Computed values

- Pb5S2Se3 [R-3m], +0.5% [11-20] uniaxial strain: LDA volume per atom 26.0 Å^3/atom
- Rb2Au2I5Cl [Cm], ε_biax = -3% in the (100) plane: PET-OMat-S (machine-learned potential) volume per atom 40.9 Å^3/atom
- β-NaFeO2-type ZnGeN2, ε_biax = +2% in the (001) plane: MACE-MPA-0 (machine-learned potential) volume per atom 12.2 Å^3/atom [expt.: unstrained ZnGeN2 (Pna21): volume 11.40 Å³/atom (diffraction)]
- zincblende SiGe: GFN1-xTB (tight binding) volume per atom 23.1 Å^3/atom
- HfPtSe4 [P2/m], ε_biax = +1% in the (100) plane: MACE-MPA-0+D3(BJ) (machine-learned potential) volume per atom 22.9 Å^3/atom
- ZrTi3O8 [C222], +2% [001] uniaxial strain: MACE-MPA-0 (machine-learned potential) volume per atom 12.7 Å^3/atom
- OsGe [P2_13], ε_biax = -0.8% in the (111) plane: PBE volume per atom 15.0 Å^3/atom
- TlAlSb2 [P-4m2]: PBEsol volume per atom 32.7 Å^3/atom
- AlBiFe2O6 [R3], -3% [0001] uniaxial strain: PET-OMat-S (machine-learned potential) volume per atom 11.3 Å^3/atom
- Y3InN4 [I4/mmm]: r2SCAN volume per atom 14.2 Å^3/atom
- MgSnN2 [I-42d]: PBEsol volume per atom 13.9 Å^3/atom
- Cu2PbNP [P4/mmm], under 6 GPa pressure: PET-OMat-S (machine-learned potential) volume per atom 15.3 Å^3/atom
- Li3Ag [Fm-3m]: PBEsol volume per atom 16.4 Å^3/atom
- Ti3Sb [Pm-3n]: r2SCAN volume per atom 17.6 Å^3/atom [expt.: volume 17.76 Å³/atom (diffraction)]
- Li3Te4TaO12 [P1], ε_biax = -0.75% in the (001) plane: SevenNet-0 (machine-learned potential) volume per atom 14.6 Å^3/atom
- TiHfCN [R3m], +1.2% uniaxial strain along [0001]: PBE volume per atom 11.1 Å^3/atom